## Cd3Zn2TeSe4 [#44], Ag_i
r2SCAN+rVV10 results
remark: may include the filling of a band
Ag binding energy (one added atom): -1.95 eV

## Y2AlS [#63], (111) surface plane
r²SCAN results
specific surface energy: 0.89 J/m²

## La2SnO5 [#62]
HSE06 results
atomic volume: 16.3 Å3/atom

## CaAl2S4 [Fddd]
HSE06 results
calculated energy band gap: 4.58 eV
experiment: band gap = 4.83 eV (single crystal, 13 K, optical absorption)

## ZnNiF6 [#148], (01-12) surface plane, spin-unpolarized
r²SCAN results
ionization potential (IP): 9.94 eV

## YAM (Y4Al2O9)
r2SCAN+rVV10 results
modulus of elasticity in shear: 70 GPa
Young's modulus: 182 GPa

## Fe3GaSi2 [#123]
r²SCAN results
ΔH_f: -0.14 eV/atom

## Sr2PdTiO6 [#148]
r²SCAN results
net spin moment: 0.00 μB per atom

## NbNi2B2 [#12]
r²SCAN results
atomic volume: 9.9 Å3/atom

## HfGeTe3 [#62], (001) surface plane
r2SCAN+rVV10 results
ionization potential (IP): 4.78 eV

## Ba2AlGe2 [#12]
PBEsol results
modulus of elasticity in shear: 23 GPa
Young's modulus: 55 GPa

## Eu5Al9 [#166]
r²SCAN results
remark: the magnetic order is undecided
highest magnetic moment on any atom: 6.95 Bohr magnetons
magnetization: 0.00 T
abs(P(E_F)): 0.00 %
lowest energy among non-FM spin configurations, referenced to FM: -2 meV per magnetic atom